Simulation summary

We ran PBEsol on intermetallic BaCa2Ga4 (Immm) and found that its energy of formation is -0.45 eV per atom. When SrMg3PbN4 (P1) (Cm order with 36% unlike pairs) is calculated with B1WC (remark: doubtful: it includes the strain energy of another functional's geometry), the energy relative to the Cm order with 46% unlike pairs is -0.021 meV/atom. When C3H5AuClN (P21/m) is calculated with PBEsol, the theoretical smallest direct gap is 3.845 eV. We ran PET-OMat-S (machine-learned potential) on Au (Fm-3m) (-2.4% [110] uniaxial strain) and found that its volume is 18.0 Å³ per atom. When unstrained Au (Fm-3m) is measured, the volume is 16.96 Å³/atom (diffraction). When Cu2GaAlS4 (I-4) (+3% uniaxial strain along [110], other dimensions held) is calculated with PBEsol, the hole mass (harmonic mean over directions) is 0.510 m_e, the energy relative to the unstrained cell is 6.923 meV/atom and the uniaxial stress, positive in tension is 4.146 GPa. We ran HSE12s+SOC on Sc4PSe3 (I4/mmm) and found that its volume is 19.8 Å³ per atom. When intermetallic Hf5CrMn6 (Immm) is calculated with r²SCAN (remark: doubtful), the volume is 17.3 Å³ per atom. We ran LDA on the titanium gallium carbide Ti8GaC4 (I4/m) and found that its density of states within about 0.4 eV of the Fermi level is 0.634 states/eV per atom. When Zn3Be2S3Te2 (R3m) is calculated with MACE-MPA-0 (machine-learned potential), the bulk modulus is 55 GPa. When the palladium platinum nickel germanide PdPt2NiGe2 (P3m1) is calculated with r²SCAN, the volume is 15.1 Å³ per atom. When a free-standing 2D crystal of plutonium chloride PuCl3 is calculated with PBEsol (remark: doubtful), the work function is 5.52 eV. We ran HSE06 on the yttrium copper aluminum germanide YCuAl4Ge2 (R-3m) and found that its theoretical band gap is 0.00 eV. We ran rev-vdW-DF2 on ordered Hf0.2Ti0.8N (Immm) (+1% [010] uniaxial strain) and found that its density of states within about 0.2 eV of the Fermi level is 0.417 states/eV per atom. We ran r²SCAN on the titanium platinum indium antimonide Ti2Pt2InSb (I-42d) (under biaxial strain of -1.2% in the (001) plane) and found that its hole mass (harmonic mean over directions) is 0.777 m_e, its energy relative to the unstrained cell is 3.747 meV/atom and its mean in-plane stress, positive in tension is -2.448 GPa. When the yttrium nickel manganese germanide Y2Ni3MnGe4 (P-4m2) is calculated with MACE-MPA-0 (machine-learned potential), the shear modulus (Hill average) is 42.89 GPa, the Young's modulus (Hill average) is 112.2 GPa, the elastic constant C11 is 148.3 GPa, the elastic constant C12 is 61.18 GPa, the elastic constant C13 is 79.44 GPa and the elastic constant C33 is 138.6 GPa. When intermetallic RhNiAgIn3 (Amm2) (under biaxial strain of -1% in the (001) plane) is calculated with PBEsol (remark: doubtful), the energy relative to the unstrained cell is 2.150 meV/atom.